Calculated properties

## ordered Mo<sub>1.5</sub>W<sub>1.5</sub>Sn [R-3, #148]
HSE06 hybrid DFT results
energy of formation: 0.22 eV/atom

## tetragonal InTe, +2.4% uniaxial strain along [001]
SCAN results
median energy of the optical transitions: 3.178 eV

## Ni<sub>3</sub>Se<sub>4</sub>V [Imm2, #44]
PET-OMat-S (machine-learned potential) results
volume: 19.6 Å³/atom

## AlIrLu [P-62m, #189], -3.6% biaxial strain in the (0001) plane, other dimensions held
DFT-LDA results
density of states within about 0.2 eV of the Fermi level: 0.665 states/eV per atom

## ordered Mg<sub>0.6</sub>Hg<sub>0.4</sub>Se [I-4m2, #119], +0.75% biaxial strain in the (001) plane
DD-r²SCANH results
calculated band gap: 1.61 eV

## ZrTa2Fe3 [P4/mmm], +1.2% biaxial strain in the (001) plane
SCAN results
density of states within about 0.2 eV of the Fermi level: 0.595 states/eV per atom
spin polarisation near the Fermi level: 53.78 %
largest spin moment on one atom: 1.331 μB

## Al<sub>4</sub>Ir<sub>3</sub>Pt<sub>9</sub> [Amm2, #38]
DFT (PBEsol) results
calculated band gap: 0.00 eV

## BTa<sub>2</sub> [I4/mcm, #140], +4.5% biaxial strain in the (001) plane, other dimensions held
r2SCAN meta-GGA results
mean distance to the nearest neighbour: 2.521 Å
shortest distance from B to its first shell of neighbours: 2.436 Å
longest distance from B to its first shell of neighbours: 2.563 Å

## AgInTe<sub>2</sub> [P-4m2, #115]
DFT (PBEsol) results
energy relative to the I-42d order: 7.868 meV/atom

## PtRu₅CoTa₅ [Imm2], shear strain of +4.5% between the [010] and [001] directions
HSE06 hybrid DFT results
density of states within about 0.4 eV of the Fermi level: 0.481 states/eV per atom

## rutile GeO<sub>2</sub> [P4<sub>2</sub>/mnm, #136], +1% uniaxial strain along [100], other dimensions held
r2SCAN meta-GGA results
energy relative to the unstrained cell: 0.617 meV/atom
uniaxial stress, positive in tension: 3.285 GPa

## CGaMoZr [P3m1, #156]
MACE-MPA-0 (machine-learned potential) results
volume: 14.9 Å³/atom

## LaPd4Al3 [C2/m], +2% biaxial strain in the (0001) plane, other dimensions held
PET-OMat-S (machine-learned potential) results
energy relative to the unstrained cell: 11.02 meV/atom
mean in-plane stress, positive in tension: 4.686 GPa

## PtY<sub>3</sub>Zn<sub>2</sub> [P-3m1, #164]
vdW-DF results
volume: 22.7 Å³/atom

## C28H26N4S4 [P-1]
DFT-LDA results
volume: 9.3 Å³/atom
measured: volume = 10.55 Å³/atom (133 K, diffraction)

## Al<sub>2</sub>SeSn [I-42d, #122], at 4 GPa
HSE06 hybrid DFT results
calculated band gap: 1.55 eV

## Al<sub>3</sub>Ni<sub>4</sub>W [I4/mmm, #139], -1% uniaxial strain along [001]
r2SCAN meta-GGA results
mean transverse strain: 0.394 %

## ordered In<sub>0.25</sub>Al<sub>0.75</sub>Sb<sub>0.25</sub>As<sub>0.75</sub> [P3m1, #156]
HSE06 hybrid DFT results
mean electron mass: 0.12 m_e

## akimotoite (MgO<sub>3</sub>Si) [R-3, #148], -3% uniaxial strain along [1-100]
HSE06+BSE results
refractive index at 589 nm with excitons: 1.785
measured: unstrained MgO3Si (clinoenstatite): refractive index = 1.66 (at 589 nm, single value)

## wolframite InNbO<sub>4</sub>
GW (G₀W₀@HSE06) results
calculated band gap: 5.23 eV

## rutile F<sub>2</sub>Mg [P4<sub>2</sub>/mnm, #136], +3% biaxial strain in the (110) plane
r²SCAN+D3(BJ)-ATM results
calculated band gap: 7.70 eV
measured: unstrained F2Mg (P42/mnm): band gap = 12.2 eV

## CoNiTa<sub>4</sub> [Cmme, #67]
r2SCAN meta-GGA results
volume: 15.4 Å³/atom

## BaCdCu2P2 [P-3m1], on the lattice of BaMgCu2P2
HSE06 hybrid DFT results
calculated band gap: 0.00 eV

## As<sub>3</sub>Ce<sub>2</sub>Ir<sub>4</sub>Mn [P-4m2, #115]
r2SCAN meta-GGA results
remark: not the ground state; doubtful: the cell isn't fully relaxed
density of states within about 0.2 eV of the Fermi level: 0.830 states/eV per atom
spin polarisation near the Fermi level: 30.87 %
largest spin moment on one atom: 3.723 μB

## GePd<sub>4</sub> [P4/nbm, #125], on the lattice of Au4Ge
DFT (PBEsol) results
remark: doubtful
density of states within about 0.2 eV of the Fermi level: 0.552 states/eV per atom

## hcp W
vdW-DF2 results
density of states within about 0.2 eV of the Fermi level: 1.082 states/eV per atom
mean Fermi velocity: 4.810 10⁵ m/s
energy relative to the Pm-3n structure: 372.4 meV/atom

## MnSb<sub>2</sub>Sr [P4/nmm, #129]
B3PW91 results
net moment: 0.00 μB/atom

## Co<sub>2</sub>Pt [Fd-3m, #227]
DFT (PBEsol) results
net moment: 1.30 μB/atom

## MgSn2O3 [C2/m], -2% biaxial strain in the (001) plane
HSE06+D3 results
calculated smallest direct gap: 2.603 eV
hole mass (harmonic mean over directions): 0.932 m_e
energy relative to the unstrained cell: 7.422 meV/atom
mean in-plane stress, positive in tension: -3.500 GPa

## CoPd<sub>2</sub>PtTe<sub>6</sub> [R-3, #148], at 1 GPa
HSE06 hybrid DFT results
density of states within about 0.2 eV of the Fermi level: 0.337 states/eV per atom

## Al<sub>3</sub>Co<sub>2</sub>Ni<sub>3</sub> [Amm2, #38], at 10 GPa
SevenNet-0 (machine-learned potential) results
remark: doubtful: it relaxed to a cell whose proportions differ from the given one's by over 8%
volume: 11.0 Å³/atom

## Ir4AgCu [Amm2], -2.4% uniaxial strain along [010]
MACE-MPA-0 (machine-learned potential) results
volume: 14.4 Å³/atom